| formula | space group | system | theory | remark | result | measured |
|---|---|---|---|---|---|---|
| Ca₅BiPO₂ | Cm, No. 8 | - | PBEsol+D3(BJ) | - | hole mass (harmonic mean over directions) 0.525 m_e | - |
| SnAu₂H₈ | P1̄, No. 2 | - | PBEsol+D3(BJ) | - | density of states within about 0.4 eV of the Fermi level 0.039 states/eV per atom | - |
| Ru₂CoPt₄Cu | P4/mmm, No. 123 | biaxial ε∥ = -1.5%, (001) plane | HSE | - | calculated band gap 0.00 eV | - |
| Y₂Co₅As₂ | P4/mmm, No. 123 | - | HSE | - | calculated band gap 0.00 eV | - |
| Ni₃S | C2/m, No. 12 | - | MACE-MPA-0 (machine-learned potential) | - | lowest optical phonon at the zone centre (negative if imaginary) 103.1 cm⁻¹ | - |
| Zn₂La₃YO₈ | Amm2, No. 38 | - | MACE-MPA-0 (machine-learned potential) | - | energy of formation -2.87 eV/atom | - |
| CoGe₂ | I4/mcm, No. 140 | - | vdW-DF3-opt2 | - | volume 13.6 Å³/atom | - |
| MgNi₂Ga | Pm3̄m, No. 221 | - | MACE-MPA-0 (machine-learned potential) | - | shear modulus (Hill average) 41.11 GPa; Young's modulus (Hill average) 109.6 GPa; highest zone-centre vibration of the computed cell 301.8 cm⁻¹; energy relative to the Fm-3m order 13.98 meV/atom; Poisson's ratio (Hill average) 0.333 | - |
| SO₂ | Aea2, No. 41 | at p = 6 GPa | HSE06+D3 | - | volume 13.8 Å³/atom | SO2 (Aea2) at ambient pressure: volume 18.45 Å³/atom (143 K, diffraction) |
| TlCoCl₃ | P6₃/mmc, No. 194 | up-up-down-down magnetic structure | AM05 | - | calculated band gap 0.00 eV | - |
| TiNiGe | P-62m | +1.6% biaxial strain in the (10-10) plane | PET-MAD-S 1.6 (machine-learned potential) | - | energy relative to the unstrained cell 5.578 meV/atom; mean in-plane stress, positive in tension 3.969 GPa | - |
| CsZnP | P6̄m2, No. 187 | - | GGA-PBEsol | - | hole mass (harmonic mean over directions) 0.241 m_e | - |
| MoNiCuAl | P4mm, No. 99 | - | rev-vdW-DF2 | doubtful: it includes the strain energy of another functional's geometry | energy of formation -0.17 eV/atom | - |
| Rb2CaMgSb2 | P-4m2 | -0.5% uniaxial strain along [001] | HSE | - | calculated band gap 1.78 eV | - |
| Na₃RuF₇ | Cm, No. 8 | - | SevenNet-l3i5 (machine-learned potential) | - | volume 14.4 Å³/atom | - |
| RuO₄ | C2/c, No. 15 | at p = 1 GPa | SCAN | doubtful | hole mass (harmonic mean over directions) 4.471 m_e | - |